DFT results

compound; symmetry; system; theory; result; experimental value
ordered Ba₀.₅Ca₀.₅TaO₃; P4/mmm; -; DFT-r2SCAN; "modulus of rigidity (G) 81 GPa; Young's modulus (Y) 213 GPa"; -
Ni₃SiSe; P2₁/m; compare: mixture; LDA against the same mixture; ΔE_LDA vs. competing-phase mixture 54 meV atom⁻¹; -
Fe₃Si (triiron silicide); Pm-3m; double counting: fixed, kelvin: 1200; PBEsol+DMFT at 1200 K with a fixed double counting; magnetic-ion contribution to the states at the poorer edge of the DMFT gap (0 if there is no gap or a wide band sets it) 0.0 %; -
Cs₃Ag₂CrTe₃; P4/nmm; -; DFT-r2SCAN; "crystallographic density D_x 5.45 g cm⁻³; energy above the convex hull of competing phases 83 meV atom⁻¹; atomization energy per atom 2.71 eV/atom"; -
CaB₂S₄; I-4; -; a fit to the RPA's screening (on r2SCAN's bands); inverse screening length 1.32 Å⁻¹; -
ThHf₂O₆; P321; -; r2SCAN+rVV10; net magnetization 0.00 Bohr magnetons per atom; -
Cs2LiTlF6; Fm-3m; -; HSEsol; volume per atom 16.4 Å³ per atom; -
BeAl₂S₄; P-42m; -; DFT-r2SCAN; volume per atom 18.9 Å³ per atom; -
LiNiVF₇; C2; element: Li; r2SCAN+U; energy above the convex hull with all lithium removed 43 meV atom⁻¹; -
Cs₃BiF₆; Fm-3m; -; DFT-r2SCAN; volume per atom 25.7 Å³ per atom; -
K₂NpO₄; I4/mmm; -; DFT-PBE; net magnetization 0.00 Bohr magnetons per atom; -
PbLuO₂Cl; P2₁/m; -; DFT-HSE06; computed smallest valence-to-conduction band separation at the same k-point 4.32 eV; -
LaMn₂SiP; I4mm; -; DFT-r2SCAN; "maximum local magnetic moment 3.45 Bohr magnetons; volume magnetization μ_0M 0.00 T; abs(P(E_F)) 0.0 %; magnetic energy difference ΔE = E_other − E_FM (lowest-energy other order) -150.7 meV per magnetic atom"; -
Ti₂Be₃Ga; R-3m; -; DFT-r2SCAN; "crystallographic density D_x 4.41 g cm⁻³; energy above the convex hull of competing phases -3 meV atom⁻¹; atomization energy per atom 4.28 eV/atom; Fermi-level density of states 0.17 per eV per atom"; -
K₂NiO₂; Immm; spin-paired calculation; r2SCAN+rVV10; volume per atom 15.3 Å³ per atom; K2NiO2 (I4/mmm): volume 20.06 Å³/atom (diffraction)
LiMnCrF₆; P4₂nm; element: Mn; r2SCAN+U+V (U and V by linear response); highest r2SCAN+U+V on-site magnetic moment 4.26 Bohr magnetons; -
Sr₂CoRuO₆; C2/m; double counting: following, kelvin: 600; PBEsol+DMFT at 600 K; share of the density of states projected onto magnetic ions at the poorer edge of that gap 7 %; -
TlAuS; Pnma; -; DFT-HSE06; computed band gap 0.78 eV; -
Y₂MnCo₃; Pmna; -; DFT-r2SCAN; "crystallographic density D_x 6.98 g cm⁻³; atomization energy per atom 4.38 eV/atom; Fermi-level density of states 0.57 per eV per atom"; -
Li₃CrH₂O₂; Cmmm; -; PBE0; "computed smallest valence-to-conduction band separation at the same k-point 5.19 eV; crystallographic density D_x 2.78 g cm⁻³"; -
CaRhGe; P4/nmm; -; DFT-r2SCAN; net magnetization 0.00 Bohr magnetons per atom; -
LuNiAlSi₂; I-4m2; -; DFT-r2SCAN; net magnetization 0.00 Bohr magnetons per atom; -
Co7Ni; P-6m2; -; DFT-r2SCAN; volume per atom 10.6 Å³ per atom; -
C (carbon); R-3m; -; r2SCAN+rVV10; "crystallographic density D_x 2.22 g cm⁻³; energy above the convex hull of competing phases 6 meV atom⁻¹; atomization energy per atom 7.70 eV/atom; Fermi-level density of states 0.01 per eV per atom"; "C (hexagonal, P63/mmc): density 2.25 g/cm³ (293 K); C (phase not stated): cohesive energy 7.39 eV per atom"